optB86b-vdW run on tetragonal zircon bismuth vanadate finished: lattice parameter a = 7.326 Å, length of lattice vector c = 6.458 Å; vs measured: a = 7.3, c = 6.457 Å (zircon)
RPBE run on Ba5In4Te4S7 (space group Imm2) finished: lattice parameter a = 4.474 Å, length of lattice vector b = 40.705 Å, length of lattice vector c = 7.608 Å; vs measured: a = 4.376, b = 39.11, c = 7.345 Å (293 K, diffraction, on the paper's own axes)
revPBE+D3 run on CuAl2-type Zr2Ni finished: lattice parameter a = 6.402 Å, length of lattice vector c = 5.108 Å; vs measured: a = 6.509, c = 5.259 Å (303 K, powder XRD)
revPBE run on Y-124 (Y124) finished: lattice parameter a = 3.914 Å, length of lattice vector b = 27.959 Å, length of lattice vector c = 3.908 Å; vs measured: a = 3.869, b = 27.201, c = 3.839 Å (diffraction, on the paper's own axes)
LDA run on Dy4GaSbS9 (space group Aea2) finished: lattice parameter a = 13.225 Å, length of lattice vector b = 13.471 Å, length of lattice vector c = 13.747 Å; vs measured: a = 13.476, b = 13.81, c = 14.011 Å (293 K, diffraction, on the paper's own axes)
BEEF-vdW run on perovskite calcium stannate finished: lattice parameter a = 5.762 Å, length of lattice vector b = 8.019 Å, length of lattice vector c = 5.595 Å; vs measured: a = 3.93 Å (E2_1 (perovskite type), on the paper's own axes)
r²SCAN0 run on Zn2MoO4(SeO3) (space group P2_1) finished: lattice parameter a = 5.127 Å, length of lattice vector b = 8.282 Å, length of lattice vector c = 7.204 Å, angle between the a and c axes = 98.76 deg
optB88-vdW run on hcp cadmium (space group P6_3/mmc) finished: lattice parameter a = 3.000 Å, length of lattice vector c = 5.795 Å; vs measured: a = 2.979, c = 5.617 Å (hcp, 298 K)